LiCuZnGeS4 (Pc); HSE; calculated E$_{g}$ (direct) 2.94 eV; calculated band gap with SOC 2.93 eV; calculated density 3.58 g/cc; E$_{hull}$ (compound itself excluded from the hull) -1 meV/atom
lead tin oxide PbSn$_{3}$O$_{8}$ (P2, No. 3); r²SCAN; calculated E$_{g}$ (direct) 1.14 eV
MgAl2O4 (P2/c); r²SCAN; calculated E$_{g}$ (direct) 5.83 eV
ordered NaMg$_{0.75}$Zn$_{0.25}$H$_{3}$ (P-1, No. 2); HSE; calculated E$_{g}$ (direct) 3.14 eV
CaTe2O7 (P3121); HSE; calculated E$_{g}$ (direct) 1.92 eV
chalcopyrite BeSiP$_{2}$; HSE; calculated E$_{g}$ (direct) 1.85 eV
Li2Mg5Ga4Te12 (I-4); HSE; calculated E$_{g}$ (direct) 2.38 eV; calculated band gap with SOC 2.09 eV
platinum indium sulfide Pt$_{2}$InS$_{3}$ (P-3m1, No. 164); HSE; calculated E$_{g}$ (direct) 0.64 eV; calculated band gap with SOC 0.19 eV; calculated density 7.98 g/cc; E$_{hull}$ (compound itself excluded from the hull) 123 meV/atom
SrCeGd$_{11}$Cu$_{3}$O$_{24}$ (P1, No. 1); HSE; calculated E$_{g}$ (direct) 2.45 eV; calculated density 7.56 g/cc; E$_{hull}$ (compound itself excluded from the hull) 64 meV/atom
beryllium gallium oxide BeGa$_{2}$O$_{4}$ (R-3, No. 148); HSE; calculated E$_{g}$ (direct) 4.99 eV; calculated band gap with SOC 4.99 eV; calculated density 4.52 g/cc; E$_{hull}$ (compound itself excluded from the hull) -3 meV/atom
scandium zirconium nitride Sc$_{2}$Zr$_{3}$N$_{6}$ (C2/m, No. 12); HSE; calculated E$_{g}$ (direct) 2.06 eV; calculated band gap with SOC 1.43 eV
ordered Sc$_{0.2}$Al$_{0.8}$N (P6$_{3}$mc, No. 186); HSE; calculated E$_{g}$ (direct) 4.61 eV; vs measured: Sc0.2Al0.8N (wurtzite, P63mc): band gap 5.4 eV (film, optical absorption)
SiSeS (P2$_{1}$/c, No. 14); HSE; calculated E$_{g}$ (direct) 3.59 eV
BeAs2O6 (P42/mnm); HSE; calculated E$_{g}$ (direct) 3.52 eV; calculated band gap with SOC 3.52 eV
defect spinel Zn$_{2}$Ti$_{3}$O$_{8}$; HSE; calculated E$_{g}$ (direct) 4.49 eV; calculated density 4.53 g/cc; E$_{hull}$ (compound itself excluded from the hull) -13 meV/atom; vs measured: density 4.52 g/cm³ (ordered spinel, X-ray density)
Cs3CuWSeS4 (P21/m); r²SCAN+rVV10; calculated E$_{g}$ (direct) 0.87 eV